DFT results

cadmium zinc selenide Cd2Zn3Se5 (I-4m2, no. 119), +2.4% isotropic strain within the (001) plane; DFT-PBEsol; volume 24.9 Å3/atom
baddeleyite O2Ti; DFT (r2SCAN); volume 9.7 Å3/atom [experiment: volume = 8.68 Å³/atom (diffraction)]